First-principles data

LiFeP in P4/nmm, No. 129, +3% uniaxial strain along [110]
functional: GGA-PBEsol
a-axis length: 3.714 angstrom
crystallographic density Dx: 3.888 g/cc
mean NN distance: 2.341 angstrom
shortest Fe–neighbor distance in the first coordination shell: 2.205 angstrom
first-shell Fe bond distance (max.): 2.205 angstrom
⟨ε⊥⟩: -0.540 %
lab value: unstrained LiFeP (P4/nmm): a = 3.696 Å (single crystal)

Mn3CuAs2 in P4mm, No. 99
functional: GGA-PBEsol
a-axis length: 3.659 angstrom
c-axis lattice parameter: 5.950 angstrom
crystallographic density Dx: 7.883 g/cc
mean NN distance: 2.409 angstrom
shortest As–neighbor distance in the first coordination shell: 2.398 angstrom
first-shell As bond distance (max.): 2.618 angstrom

β-SnSe, +0.8% uniaxial strain along [001]
functional: rev-vdW-DF2
a-axis length: 4.246 angstrom
unit-cell parameter b: 11.75 angstrom
c-axis lattice parameter: 4.307 angstrom
crystallographic density Dx: 6.107 g/cc
mean NN distance: 2.740 angstrom
shortest Sn–neighbor distance in the first coordination shell: 2.740 angstrom
lab value: unstrained SnSe (orthorhombic distorted rock salt, Pnma): density 6.18 g/cm³ (300 K)

Ta2MoCo9 in R3m, +0.8% biaxial strain in the (0001) plane
functional: GGA-PBEsol
a-axis length: 5.107 angstrom
c-axis lattice parameter: 18.31 angstrom
crystallographic density Dx: 11.90 g/cc
mean NN distance: 2.457 angstrom
shortest Co–neighbor distance in the first coordination shell: 2.399 angstrom
first-shell Co bond distance (max.): 2.708 angstrom

La2YTiO6 in P4/mmm, at 8 GPa
functional: GGA-PBE
a-axis length: 4.123 angstrom
c-axis lattice parameter: 8.009 angstrom
crystallographic density Dx: 6.228 g/cc
mean NN distance: 2.148 angstrom
mean distance d_avg of the 6 nearest atoms from the Y site: 2.090 angstrom

Ti2InC in P63/mmc, No. 194
functional: GGA-PBE
a-axis length: 3.145 angstrom
c-axis lattice parameter: 14.21 angstrom
crystallographic density Dx: 6.073 g/cc
mean NN distance: 2.357 angstrom
lab value: a = 3.13, c = 14.06 Å (MAX phase), density 6.19 g/cm³ (X-ray diffraction)

AuCoAs in P-62m, at 7.5 GPa
functional: GGA-PBEsol
a-axis length: 7.186 angstrom
c-axis lattice parameter: 2.867 angstrom
crystallographic density Dx: 12.85 g/cc
mean NN distance: 2.515 angstrom
first-shell Co bond distance (max.): 2.867 angstrom
relative change in volume ΔV/V0: -4.731 %

Pr2TiAlO6 in R-3, No. 148, +0.5% uniaxial strain along [0001]
functional: GGA-PBE
a-axis length: 5.474 angstrom
c-axis lattice parameter: 13.34 angstrom
crystallographic density Dx: 6.514 g/cc
mean NN distance: 2.032 angstrom
shortest Pr–neighbor distance in the first coordination shell: 2.475 angstrom
first-shell Pr bond distance (max.): 2.475 angstrom

Zr3TiS8 in Amm2, No. 38
functional: GGA-PBE
a-axis length: 4.313 angstrom
unit-cell parameter b: 8.828 angstrom
c-axis lattice parameter: 12.69 angstrom
crystallographic density Dx: 3.975 g/cc
mean NN distance: 2.513 angstrom
shortest Ti–neighbor distance in the first coordination shell: 2.434 angstrom

SnGe2Te3 in I4/mmm
functional: GGA-PBE
a-axis length: 4.347 angstrom
c-axis lattice parameter: 18.41 angstrom
crystallographic density Dx: 6.175 g/cc
mean NN distance: 2.981 angstrom

TiSi in Cmmm, +1.5% biaxial strain in the (001) plane
functional: LDA
a-axis length: 3.641 angstrom
unit-cell parameter b: 4.148 angstrom
c-axis lattice parameter: 3.716 angstrom
crystallographic density Dx: 4.494 g/cc
mean NN distance: 2.601 angstrom
shortest Si–neighbor distance in the first coordination shell: 2.601 angstrom
lab value: unstrained TiSi (Pnma): density 4.21 g/cm³ (X-ray)

Nb2CoCuSn2 in P3m1, No. 156
functional: GGA-PBEsol
a-axis length: 4.347 angstrom
c-axis lattice parameter: 6.026 angstrom
crystallographic density Dx: 9.192 g/cc
mean NN distance: 2.608 angstrom
shortest Cu–neighbor distance in the first coordination shell: 2.530 angstrom
first-shell Cu bond distance (max.): 2.788 angstrom

Hf5CN4 in R-3m, No. 166, -1.2% biaxial strain in the (0001) plane
functional: GGA-PBEsol
a-axis length: 3.162 angstrom
c-axis lattice parameter: 39.47 angstrom
crystallographic density Dx: 14.00 g/cc
mean NN distance: 2.241 angstrom
shortest C–neighbor distance in the first coordination shell: 2.245 angstrom
first-shell C bond distance (max.): 2.245 angstrom

chalcopyrite CuInS2 in I-42d, +1% biaxial strain in the (001) plane
functional: GGA-PBE
a-axis length: 5.636 angstrom
c-axis lattice parameter: 11.09 angstrom
crystallographic density Dx: 4.571 g/cc
mean NN distance: 2.386 angstrom
shortest Cu–neighbor distance in the first coordination shell: 2.341 angstrom
first-shell Cu bond distance (max.): 2.341 angstrom
lab value: unstrained CuInS2 (I-42d): a = 5.523, c = 11.125 Å (single crystal, powder X-ray diffraction); unstrained CuInS2 (chalcopyrite, I-42d): density 4.75 g/cm³

GaAlNSb in R3m, No. 160, at 2 GPa
functional: PBE+D3(BJ)
a-axis length: 3.118 angstrom
c-axis lattice parameter: 24.67 angstrom
crystallographic density Dx: 5.577 g/cc
mean NN distance: 2.106 angstrom
shortest Sb–neighbor distance in the first coordination shell: 2.705 angstrom
first-shell Sb bond distance (max.): 2.705 angstrom

cubic SrRuO3 in Pm-3m
functional: GGA-PBEsol
a-axis length: 3.911 angstrom
crystallographic density Dx: 6.572 g/cc
mean NN distance: 2.117 angstrom
lab value: SrRuO3 (orthorhombic, Pnma): density 6.484 g/cm³

MoPt2-type VNi2, -2% uniaxial strain along [010]
functional: GGA-PBEsol
a-axis length: 2.519 angstrom
unit-cell parameter b: 3.452 angstrom
c-axis lattice parameter: 7.557 angstrom
crystallographic density Dx: 8.509 g/cc
mean NN distance: 2.478 angstrom
shortest Ni–neighbor distance in the first coordination shell: 2.476 angstrom
lab value: VNi2 (Immm): a = 2.559, b = 3.549, c = 7.641 Å (diffraction, on the paper's own axes)

Zn2SbBr in R-3m, No. 166
functional: r²SCAN
a-axis length: 4.066 angstrom
c-axis lattice parameter: 19.80 angstrom
crystallographic density Dx: 5.841 g/cc
mean NN distance: 2.801 angstrom

Nb2O5 in Pmm2, -0.5% biaxial strain in the (010) plane
functional: GGA-PBEsol
a-axis length: 3.789 angstrom
unit-cell parameter b: 7.338 angstrom
c-axis lattice parameter: 6.153 angstrom
crystallographic density Dx: 5.160 g/cc
mean NN distance: 1.913 angstrom
shortest Nb–neighbor distance in the first coordination shell: 1.880 angstrom
lab value: unstrained Nb2O5 (monoclinic): density 4.6 g/cm³

LiCaAgAl in F-43m, No. 216, at 10 GPa
functional: GGA-PBEsol
a-axis length: 6.421 angstrom
crystallographic density Dx: 4.563 g/cc
mean NN distance: 2.780 angstrom
shortest Li–neighbor distance in the first coordination shell: 2.780 angstrom
first-shell Li bond distance (max.): 2.780 angstrom
relative change in volume ΔV/V0: -14.19 %

Mo2ReS5Se, two-dimensional (2D) nanosheet, -2% uniaxial strain along a shortest lattice vector
functional: GGA-PBEsol
a-axis length: 3.081 angstrom
unit-cell parameter b: 16.73 angstrom
mean NN distance: 2.382 angstrom
thickness d from the bottommost to the topmost atom: 3.264 angstrom
shortest Re–neighbor distance in the first coordination shell: 2.349 angstrom
first-shell Re bond distance (max.): 2.519 angstrom

TaNbN2 in P-6, No. 174, -2.4% biaxial strain in the (0001) plane
functional: GGA-PBEsol
a-axis length: 5.066 angstrom
c-axis lattice parameter: 5.866 angstrom
crystallographic density Dx: 11.53 g/cc
mean NN distance: 2.048 angstrom
shortest Ta–neighbor distance in the first coordination shell: 2.003 angstrom
first-shell Ta bond distance (max.): 2.133 angstrom

Y4HfZrO10 in Amm2, No. 38, +1.5% biaxial strain in the (100) plane
functional: GGA-PBE
a-axis length: 10.80 angstrom
unit-cell parameter b: 4.178 angstrom
c-axis lattice parameter: 11.40 angstrom
crystallographic density Dx: 5.068 g/cc
mean NN distance: 2.142 angstrom
shortest Y–neighbor distance in the first coordination shell: 2.223 angstrom

InAl3NAs3 in Cm, No. 8, +2% biaxial strain in the (001) plane
functional: GGA-PBEsol
a-axis length: 7.934 angstrom
unit-cell parameter b: 7.874 angstrom
c-axis lattice parameter: 6.506 angstrom
crystallographic density Dx: 4.421 g/cc
mean NN distance: 2.175 angstrom
shortest As–neighbor distance in the first coordination shell: 2.444 angstrom